Computed values

We ran GGA-PBEsol on Co$_{2}$PtPd [P4/mmm] and found that its cell volume per atom is 12.8 Å^3/atom. When Rb$_{3}$Al$_{2}$GaBi$_{3}$H$_{3}$ [R3] is calculated with DFT-LDA, the cell volume per atom is 25.9 Å^3/atom. We ran GGA-PBEsol on BaBr3 [P-1] and found that its cell volume per atom is 38.7 Å^3/atom. We ran optB88-vdW on CoNiZn2 [P4/mmm] and found that its cell volume per atom is 11.9 Å^3/atom. We ran rMS-RPBEl on AlGa$_{3}$SbAs$_{3}$ [Pm] and found that its cell volume per atom is 24.9 Å^3/atom. When MoPt$_{3}$ [Pm$\bar{3}$m] is calculated with TM, the cell volume per atom is 15.2 Å^3/atom. When Sr$_{2}$AuAs [R3m] is calculated with GGA-PBEsol, the cell volume per atom is 31.8 Å^3/atom. We ran GGA-PBEsol on Mn$_{2}$Pt$_{3}$ [I4/mmm] (remark: not the ground state) and found that its cell volume per atom is 14.4 Å^3/atom. We ran HSEsol on Hf5BN4 [I4/m] (at 1.5 GPa) and found that its cell volume per atom is 11.7 Å^3/atom. We ran DFT-LDA on Ag$_{2}$CuGaF$_{6}$ [C2/m] and found that its cell volume per atom is 12.5 Å^3/atom. When BaTiO3 (R3m) is measured, the volume is 12.85 Å³/atom (diffraction). We ran SevenNet-l3i5 (machine-learned potential) on rhombohedral BaTiO$_{3}$ and found that its cell volume per atom is 13.6 Å^3/atom. When SnHf2SiO8 [C2/m] is calculated with B3LYP, the cell volume per atom is 11.4 Å^3/atom. When Cu$_{3}$Co$_{4}$Ge$_{2}$ [P$\bar{3}$m1] is calculated with r2SCAN meta-GGA (remark: doubtful), the cell volume per atom is 11.5 Å^3/atom. We ran HISS on Ca$_{2}$Pd$_{2}$CoNiP$_{4}$ [C222] and found that its cell volume per atom is 15.6 Å^3/atom. We ran HSE06 hybrid DFT on Ti$_{2}$Ir [I4/mmm] and found that its cell volume per atom is 15.1 Å^3/atom. When Sr2CoO2Cl2 [I4/mmm] is calculated with r2SCAN meta-GGA, the cell volume per atom is 17.7 Å^3/atom. When Cu$_{2}$In [Cmcm] is calculated with PBEsol+D3(BJ), the cell volume per atom is 14.0 Å^3/atom. We ran PET-OMAD-S (machine-learned potential) on Hf$_{4}$Au$_{4}$InGa$_{3}$ [P$\bar{4}$3m] (pressure: 4 GPa) and found that its cell volume per atom is 19.7 Å^3/atom. We ran PET-MAD-S 1.6 (machine-learned potential) on Ga$_{2}$AlAs$_{3}$ [P$\bar{3}$m1] and found that its cell volume per atom is 18.7 Å^3/atom. We ran HSE06 hybrid DFT on Ge$_{5}$C [P2$_{1}$] (uniaxial strain ε = +1.5% along [010]) and found that its cell volume per atom is 17.2 Å^3/atom. When Cd3STe2 [Cm] is calculated with TM, the cell volume per atom is 31.1 Å^3/atom. When Ti2NbSi2 [P4/mbm] (+1.5% uniaxial strain along [110]) is calculated with OFR2, the cell volume per atom is 15.3 Å^3/atom. When Ag$_{2}$InGaSe$_{4}$ [I$\bar{4}$2m] is calculated with r2SCAN meta-GGA, the cell volume per atom is 26.4 Å^3/atom. We ran AM05 on CdSc$_{3}$N [Pm$\bar{3}$m] and found that its cell volume per atom is 17.3 Å^3/atom. We ran HISS on CuGaSTe [I2$_{1}$2$_{1}$2$_{1}$] and found that its cell volume per atom is 22.8 Å^3/atom. We ran r2SCAN+SOC on Ti$_{3}$PtB$_{4}$ [Pmmm] and found that its cell volume per atom is 10.3 Å^3/atom. We ran PET-OMAD-S (machine-learned potential) on CaMg$_{2}$Te$_{3}$ [Cmcm] and found that its cell volume per atom is 33.6 Å^3/atom. When Ca$_{2}$C$_{4}$N$_{4}$SeS$_{3}$ [P1] is calculated with GGA-PBEsol, the cell volume per atom is 17.1 Å^3/atom. In the lab, InSb (F-43m) shows a volume of 33.98 Å³/atom (diffraction). We ran GGA-PBEsol on InSb and found that its cell volume per atom is 34.7 Å^3/atom. When YScCu2Ga2 [P-3m1] is calculated with GGA-PBEsol, the cell volume per atom is 17.3 Å^3/atom. Experimentally, TiZn3 (Pm-3m) has a volume of 15.20 Å³/atom (diffraction). We ran GGA-PBEsol on TiZn3 [P63/mmc] and found that its cell volume per atom is 14.2 Å^3/atom. We ran r2SCAN meta-GGA on LaZrGe [Fmmm] and found that its cell volume per atom is 25.5 Å^3/atom.